Q: What does GLLB-SC give for Pb3F5I in Cmc21 (+3.6% [010]/[100] shear strain)?
A: The calculated bandgap is 5.18 eV.

Task: estimate the DFT (PBE) result for a sheet of platinum disulphide (biaxial strain ε∥ = +1%).
Answer: calculated bandgap 1.72 eV

Task: estimate the DFT (PBE) result for PbSnAs2 in R3m.
Answer: calculated bandgap 0.00 eV

Q: What does hybrid DFT (HSE06) give for CuAu-ordered GaAlN2 in P-4m2?
A: The calculated bandgap is 4.13 eV.

Task: estimate the HSE06@PBE result for lithium bismuthate in R-3c.
Answer: calculated bandgap 1.88 eV
As measured, LiBiO3 (Pccn) has an optical gap of 1.7 eV (diffuse reflectance).

Task: estimate the HSE03 result for Rb2Cs2PI in R-3m (remark: doubtful: the step to a band edge, which was taken from another method's bands, may not hold here).
Answer: calculated bandgap 0.34 eV

Q: What does DFT (PBEsol) give for Al2CTe in R3m (+1.5% [1-100]/[0001] shear strain)?
A: The calculated bandgap is 0.00 eV.

Task: estimate the DFT (PBEsol) result for ordered ZnSn0.5Ge0.5O3 in C2/m (-2% [001] uniaxial strain).
Answer: calculated bandgap 1.56 eV

Task: estimate the PBE0 result for MnSi2O5 in C2/c (spins ferromagnetic).
Answer: calculated bandgap 5.62 eV

Task: estimate the r²SCAN+SOC result for TaRe3S4Te4 in R3m.
Answer: calculated bandgap 0.00 eV

Task: estimate the DFT (r2SCAN) result for ordered In0.5GaAl0.5O3 in Cm (-1.6% (001) biaxial strain).
Answer: calculated bandgap 3.11 eV

Task: estimate the DFT (PBE) result for CsPbICl2 in P4/mmm.
Answer: calculated bandgap 1.66 eV

Task: estimate the revPBE result for TaWMo2P4 in Pmm2 ((001) biaxial strain, ε∥ = +1.6%, ε⊥ = 0).
Answer: calculated bandgap 0.00 eV

Task: estimate the HSE06@PBE result for monoclinic lithium metaborate (-2.25% strain along [001], no Poisson relaxation).
Answer: calculated bandgap 7.58 eV
When unstrained LiBO2 (P21/c) is measured, the optical gap is 7.56 eV (vacuum-UV transmission cutoff).

Q: What does HSEsol give for TiSn2SiO8 in P3m1 (under 1 GPa)?
A: The calculated bandgap is 4.91 eV.

Task: estimate the DFT (r2SCAN) result for Co3NiSi4 in P21 (+4.5% biaxial strain in the (100) plane, other dimensions held).
Answer: calculated bandgap 0.00 eV

Q: What does rev-vdW-DF2 give for ordered PbS0.4Se0.2Te0.4 in R3m?
A: The calculated bandgap is 0.70 eV.

Q: What does DFT (PBEsol) give for La2ScAlO6 in P4/mmm (under 5 GPa)?
A: The calculated bandgap is 2.86 eV.

Task: estimate the RPBE result for γ-TaNO.
Answer: calculated bandgap 2.27 eV
Experiment gives TaNO (C2/m) an optical gap of 2.15 eV (roughly, at an unstated temperature).

Task: estimate the DFT (PBEsol) result for CoNiAl2 in P2/m (+1.5% biaxial strain in the (010) plane).
Answer: calculated bandgap 0.00 eV

Task: estimate the rev-vdW-DF2 result for ordered W0.5Mo0.5O3 in P21/m.
Answer: calculated bandgap 1.09 eV

Task: estimate the DFT (PBEsol) result for Pt3Ni5Si4 in P3m1 ((10-10) biaxial strain, ε∥ = +2.25%, ε⊥ = 0).
Answer: calculated bandgap 0.00 eV

Task: estimate the DFT (PBE) result for pyrite-type PtSb2 in Pa-3 (+3% biaxial strain in the (001) plane).
Answer: calculated bandgap 0.00 eV
In experiments on unstrained PtSb2 (Pa-3), the band gap is 0.1 eV (indirect, approximate, optical absorption).

Q: What does revPBE give for Cd3Hg3S5Se in P3m1 (remark: doubtful: the gap is so narrow that the bands may be crossed or inverted)?
A: The calculated bandgap is 0.11 eV.

Task: estimate the rev-vdW-DF2 result for ZrSnSSe3 in P3m1 (-2.4% (0001) biaxial strain).
Answer: calculated bandgap 0.15 eV

Task: estimate the DFT-LDA result for ordered TiS0.25Se1.75 in P3m1 (same cell size and shape as Mo4SSe7).
Answer: calculated bandgap 0.00 eV

Task: estimate the DFT (r2SCAN) result for a sheet of In2SeS.
Answer: calculated bandgap 2.06 eV

Task: estimate the rSCAN result for a sheet of GeCrTe3.
Answer: calculated bandgap 0.51 eV

Q: What does PBE+D3(BJ) give for Au2Cu in P-3m1 (+1.5% (0001) biaxial strain)?
A: The calculated bandgap is 0.00 eV.

Task: estimate the HSEsol result for SnSSe in P3m1 (P3m1 ordering, 20% unlike pairs).
Answer: calculated bandgap 1.22 eV
Experimentally, SnSSe (alloy, P-3m1) has a band gap of 1.59 eV (nanostructure, diffuse reflectance).

Q: What does PBE+D3 give for Ag2In in Pmm2 (-1.2% (100) biaxial strain)?
A: The calculated bandgap is 0.00 eV.

Task: estimate the DFT (PBEsol) result for CdZnSn2O6 in R3 (+2.25% uniaxial strain along [0001]).
Answer: calculated bandgap 1.26 eV